DFT results

formula & symmetry & case & functional & result & experiment \\
\hline
MnV$_{3}$ & Cmmm, No. 65 & +1.2% uniaxial strain along [001] & DFT (PBE) & a-axis lattice constant 2.916 Å; cell length b 4.221 Å; lattice constant c 8.239 Å; crystallographic density D$_{x}$ 6.803 g/cm^3; mean distance to the closest neighbouring atom 2.468 Å; shortest Mn nearest-neighbour distance 2.436 Å & - \\
Bi$_{2}$SnSb$_{2}$Te$_{7}$ & P3m1, No. 156 & - & rev-vdW-DF2 & a-axis lattice constant 4.394 Å; lattice constant c 23.97 Å; crystallographic density D$_{x}$ 6.933 g/cm^3; mean distance to the closest neighbouring atom 3.098 Å; shortest Bi nearest-neighbour distance 3.082 Å; largest Bi–ligand distance in the first coordination shell 3.271 Å & - \\
ScLa$_{3}$O$_{6}$ & P3m1, No. 156 & - & DFT (PBEsol) & a-axis lattice constant 3.809 Å; lattice constant c 11.72 Å; crystallographic density D$_{x}$ 6.288 g/cm^3; mean distance to the closest neighbouring atom 2.292 Å & - \\
TaWSe3Te & P3m1 & +2% uniaxial strain along [1-100] & rev-vdW-DF2 & a-axis lattice constant 3.473 Å; lattice constant c 13.26 Å; crystallographic density D$_{x}$ 8.860 g/cm^3; mean distance to the closest neighbouring atom 2.609 Å; shortest Se nearest-neighbour distance 2.570 Å; largest Se–ligand distance in the first coordination shell 2.599 Å & - \\
GeSiSb$_{2}$O & Cc, No. 9 & -1% uniaxial strain along [001] & DFT (PBEsol) & a-axis lattice constant 11.33 Å; cell length b 6.428 Å; lattice constant c 6.376 Å; crystallographic density D$_{x}$ 5.155 g/cm^3; mean distance to the closest neighbouring atom 2.086 Å; shortest O nearest-neighbour distance 1.658 Å & - \\
ZrHfCl$_{8}$ & P2, No. 3 & - & PBE+D3(BJ) & a-axis lattice constant 6.193 Å; cell length b 7.394 Å; lattice constant c 6.319 Å; crystallographic density D$_{x}$ 3.352 g/cm^3; mean distance to the closest neighbouring atom 2.386 Å; β angle of the conventional unit cell 108.7 ° & - \\
ZrMoN2 & P-3m1 & -3% biaxial strain in the (0001) plane & DFT (PBE) & a-axis lattice constant 2.881 Å; lattice constant c 5.935 Å; crystallographic density D$_{x}$ 8.375 g/cm^3; mean distance to the closest neighbouring atom 2.200 Å; shortest Zr nearest-neighbour distance 2.290 Å; largest Zr–ligand distance in the first coordination shell 2.290 Å & - \\
AuAlO2 & R-3m & - & DFT (PBE) & a-axis lattice constant 2.868 Å; lattice constant c 19.05 Å; crystallographic density D$_{x}$ 9.395 g/cm^3; mean distance to the closest neighbouring atom 2.129 Å & - \\
PbGeP$_{2}$ & R3m, No. 160 & - & PBE+D3(BJ) & a-axis lattice constant 3.820 Å; lattice constant c 25.59 Å; crystallographic density D$_{x}$ 5.264 g/cm^3; mean distance to the closest neighbouring atom 2.411 Å & - \\
Ag$_{2}$Li$_{3}$F$_{5}$ & Immm, No. 71 & - & DFT (PBEsol) & a-axis lattice constant 2.873 Å; cell length b 4.398 Å; lattice constant c 16.56 Å; crystallographic density D$_{x}$ 5.263 g/cm^3; mean distance to the closest neighbouring atom 2.042 Å; shortest Ag nearest-neighbour distance 2.307 Å & - \\
GaIn$_{2}$AsSb$_{2}$ & P3m1, No. 156 & at 3 GPa & DFT (PBE) & a-axis lattice constant 4.400 Å; lattice constant c 10.79 Å; crystallographic density D$_{x}$ 5.668 g/cm^3; mean distance to the closest neighbouring atom 2.642 Å; shortest Ga nearest-neighbour distance 2.634 Å; largest Ga–ligand distance in the first coordination shell 2.673 Å & - \\
Ag2CuBi & Fm-3m & at 8 GPa & DFT (PBEsol) & a-axis lattice constant 6.539 Å; crystallographic density D$_{x}$ 11.60 g/cm^3; mean distance to the closest neighbouring atom 2.831 Å; average Ag-site bond length (8 nearest neighbors) 2.831 Å & - \\
W$_{2}$C & P-31m, No. 162 & - & DFT (PBE) & a-axis lattice constant 5.253 Å; lattice constant c 4.768 Å; crystallographic density D$_{x}$ 16.60 g/cm^3; mean distance to the closest neighbouring atom 2.112 Å & a = 5.19, c = 4.724 Å (neutron powder diffraction); W2C (β): density 17.34 g/cm³ (X-ray density) \\
SnSe & - & ultrathin sheet & DFT (PBEsol) & a-axis lattice constant 4.231 Å; cell length b 4.233 Å; mean distance to the closest neighbouring atom 2.684 Å; geometric thickness (center to center of the outermost atoms) 2.709 Å & - \\
SnIn$_{6}$ & C2/m, No. 12 & - & DFT (PBEsol) & a-axis lattice constant 22.48 Å; cell length b 4.962 Å; lattice constant c 3.243 Å; crystallographic density D$_{x}$ 7.438 g/cm^3; mean distance to the closest neighbouring atom 3.197 Å; β angle of the conventional unit cell 94.52 ° & - \\
Ta$_{3}$Al$_{3}$N$_{8}$ & P-6, No. 174 & at 15 GPa & DFT-LDA & a-axis lattice constant 7.945 Å; lattice constant c 3.197 Å; crystallographic density D$_{x}$ 6.991 g/cm^3; mean distance to the closest neighbouring atom 1.832 Å & - \\
Mo$_{2}$NbTaP$_{4}$ & Imm2, No. 44 & +1.6% biaxial strain in the (100) plane & DFT (PBE) & a-axis lattice constant 3.236 Å; cell length b 13.28 Å; lattice constant c 5.771 Å; crystallographic density D$_{x}$ 7.895 g/cm^3; mean distance to the closest neighbouring atom 2.500 Å; shortest Mo nearest-neighbour distance 2.482 Å & - \\
GeSi$_{2}$O$_{6}$ & C222, No. 21 & +1% biaxial strain in the (010) plane & DFT (PBEsol) & a-axis lattice constant 5.195 Å; cell length b 8.937 Å; lattice constant c 5.725 Å; crystallographic density D$_{x}$ 2.809 g/cm^3; mean distance to the closest neighbouring atom 1.634 Å; shortest Si nearest-neighbour distance 1.621 Å & - \\
Sn$_{2}$SSe & Amm2, No. 38 & -1.5% biaxial strain in the (001) plane & rev-vdW-DF2 & a-axis lattice constant 4.131 Å; cell length b 4.123 Å; lattice constant c 11.67 Å; crystallographic density D$_{x}$ 5.819 g/cm^3; mean distance to the closest neighbouring atom 2.683 Å; shortest Se nearest-neighbour distance 2.750 Å & - \\
MgZnO2 & P3m1 & +3% uniaxial strain along [11-20] & DFT (PBEsol) & a-axis lattice constant 3.263 Å; lattice constant c 5.072 Å; crystallographic density D$_{x}$ 4.235 g/cm^3; mean distance to the closest neighbouring atom 1.978 Å; shortest Zn nearest-neighbour distance 1.986 Å; largest Zn–ligand distance in the first coordination shell 1.989 Å & - \\
AlIn & P4/mmm & +4.5% uniaxial strain along [001] & DFT (PBE) & a-axis lattice constant 3.159 Å; lattice constant c 4.488 Å; crystallographic density D$_{x}$ 5.256 g/cm^3; mean distance to the closest neighbouring atom 3.159 Å; shortest Al nearest-neighbour distance 3.159 Å; largest Al–ligand distance in the first coordination shell 3.167 Å & - \\
ScInNAs & P3m1, No. 156 & - & DFT (PBE) & a-axis lattice constant 3.885 Å; lattice constant c 6.389 Å; crystallographic density D$_{x}$ 4.945 g/cm^3; mean distance to the closest neighbouring atom 2.305 Å & - \\
CdZn2S3 & R3 & - & DFT (PBE) & a-axis lattice constant 6.857 Å; lattice constant c 19.50 Å; crystallographic density D$_{x}$ 4.258 g/cm^3; mean distance to the closest neighbouring atom 2.390 Å; shortest Zn nearest-neighbour distance 2.338 Å; largest Zn–ligand distance in the first coordination shell 2.415 Å & - \\
Zn$_{2}$Hg$_{3}$Cd$_{3}$Se$_{8}$ & Cmm2, No. 35 & - & DFT (PBEsol) & a-axis lattice constant 8.466 Å; cell length b 8.467 Å; lattice constant c 11.97 Å; crystallographic density D$_{x}$ 6.587 g/cm^3; mean distance to the closest neighbouring atom 2.526 Å & - \\